First-principles data

compound, symmetry, case, functional, remark, result, observed
monoclinic MoTa6, C2/m, uniaxial strain ∥ [010]: +1%, DFT-PBEsol, -, longest distance from Mo to its first shell of neighbours 2.785 Å; mean transverse strain -0.356 %, -
tetragonal Bi3Eu, P4/mmm, -, DFT-r2SCAN, -, volume 31.2 Å³/atom, -
Ge2SnTiO6, Amm2, -, DFT-PBE, -, lowest optical phonon at the zone centre (negative if imaginary) -194.9 cm⁻¹; mean electronic relative permittivity 5.778, -
orthorhombic Ti2ZrSi2Ge, Cmmm, uniaxial strain ∥ [100]: +1.5%, DFT-PBE, -, lattice constant a 3.815 Å; lattice constant b 4.555 Å; lattice constant c 11.33 Å; density 5.327 g/cm³; mean distance to the nearest neighbour 2.640 Å; shortest distance from Si to its first shell of neighbours 2.596 Å, -
monoclinic SnBaK2O4, C2/m, biaxially strained by +1.2% in the (100) plane, HSE06@PBE, -, theoretical band gap 3.24 eV, -
trigonal B3AlN3As, P3m1, -, DFT-PBEsol, -, volume 8.8 Å³/atom, -
rhombohedral AlInAsSb, R3m, 2 GPa, DFT-PBE, -, change in volume -3.667 %, -
rhombohedral Zr5C2N3, R-3m, keeping the Nb5C2N3 lattice, DFT-PBE, -, mean distance to the nearest neighbour 2.218 Å; mean distance from the Zr site to its 6 nearest neighbours 2.227 Å, -
SnSSe, P-3m1, "+1.5% biaxial strain in the (0001) plane, other dimensions held", PBE+D3(BJ), -, "hole mass (harmonic mean over directions) 0.665 m_e; energy relative to the unstrained cell 4.691 meV/atom; mean in-plane stress, positive in tension 2.015 GPa", -
zinc-blende InP, F-43m, -, DFT-PBEsol, -, bulk modulus 67 GPa, "bulk modulus 71.1 GPa (zincblende, single crystal, 300 K, from measured elastic constants, ultrasonic wave velocities)"
hexagonal MoTiS4, P-6m2, biaxially strained by +3% in the (0001) plane, GFN1-xTB (tight binding), doubtful: it relaxed to a cell whose proportions differ from the given one's by over 8%, "energy relative to the unstrained cell 17.62 meV/atom; mean in-plane stress, positive in tension 4.811 GPa", -
SrTi2HfO6, R32, -, DFT-PBE, -, net magnetic moment 0.16 μB/atom, -
hexagonal MoSeTe, P-6m2, "-4.5% (0001) biaxial strain, out-of-plane dimension fixed", rVV10, -, lowest optical phonon at the zone centre (negative if imaginary) 29.23 cm⁻¹, -
trigonal GaB2N2P, P3m1, -, r²SCAN+D3(BJ), -, density of states within about 0.2 eV of the Fermi level 0.124 states/eV per atom, -
monoclinic AlY2BN4, Cm, 10 GPa, DFT-r2SCAN, doubtful, hole mass (harmonic mean over directions) 1.920 m_e, -
cubic Fe2Hf, Fd-3m, -, revPBE, -, net magnetic moment 1.12 μB/atom, "saturation moment per atom 1.12 μB (4.2 K, saturation magnetization)"
β-GaSe, -, biaxially strained by -2.25% in the (0001) plane, DFT (LDA), -, "energy relative to the unstrained cell 9.834 meV/atom; mean in-plane stress, positive in tension -3.058 GPa", -
orthorhombic PdSr2O3, Immm, -, MACE-MPA-0 (machine-learned potential), without LO-TO splitting, highest zone-center phonon frequency 522 cm-1, -
rutile-type WO2, -, -, DFT-r2SCAN, -, density of states within about 0.2 eV of the Fermi level 0.245 states/eV per atom, -
cubic InCo4AuS8, F-43m, 4 GPa, DFT-PBE, -, theoretical band gap 0.48 eV, -
monoclinic ScLaBr4Cl2, Pm, uniaxial strain ∥ [001]: -0.75%, DFT (LDA), doubtful: the cell may not be fully relaxed, theoretical band gap 2.21 eV, -
monoclinic NbTaTiC3, Pm, -, MS2, -, density of states within about 0.4 eV of the Fermi level 0.311 states/eV per atom, -
Li3Fe3NiO8, R-3m, -, LDA+U, -, net magnetic moment 1.00 μB/atom, -
NaCl-type SnSe, -, "uniaxially strained by +1.5% along [001], zero transverse strain", DFT (LDA), without LO-TO splitting, highest zone-center phonon frequency 51 cm-1, -
monoclinic Si, C2/m, -, PET-OMat-S (machine-learned potential), -, volume 21.2 Å³/atom, Si (Fd-3m): volume 20.02 Å³/atom (diffraction)
2H-SnS2, P-3m1, -, PBE+D3(BJ), -, shear modulus (Hill average) 23.19 GPa; Young's modulus (Hill average) 57.22 GPa; energy relative to the Fd-3m structure -5.33 meV/atom; Poisson's ratio (Hill average) 0.234, -
Zr3Al3C5, P63/mmc, -, DFT-r2SCAN, -, lattice constant a 3.348 Å; lattice constant c 27.63 Å; density 5.135 g/cm³; mean distance to the nearest neighbour 2.143 Å; shortest distance from Al to its first shell of neighbours 1.933 Å; longest distance from Al to its first shell of neighbours 2.051 Å, "a = 3.347, c = 27.642 Å (powder, X-ray diffraction), density 5.02 g/cm³ (ceramic)"
hexagonal CrSe2, P6_3/mmc, -, GW (G₀W₀@PBE), -, theoretical band gap 0.88 eV, "CrSe2 (1H (trigonal prismatic) monolayer, P63/mmc): band gap 0.75 eV (monolayer, film, nanostructure, scanning tunneling spectroscopy)"
trigonal Cd4As2S, P3m1, -, SevenNet-0 (machine-learned potential), -, bulk modulus 29 GPa, -
trigonal Zn3MgO4, P3m1, biaxially strained by +2.4% in the (0001) plane, DFT-PBE, -, theoretical smallest direct gap 1.139 eV, "Mg0.25Zn0.75O (alloy, wurtzite, P63mc): band gap 3.8 eV (film, 300 K, optical absorption)"
triclinic ZrHfS2Se2, P1, "ordering with P1 symmetry, 67% of pairs unlike", DFT-PBE, doubtful: it includes the strain energy of another functional's geometry, energy relative to the C2 order with 67% unlike pairs 0.192 meV/atom, -
4H-ZnS, P63mc, started as P63mc (form 1), PBE0, -, theoretical band gap 4.21 eV, band gap 3.85 eV (4H)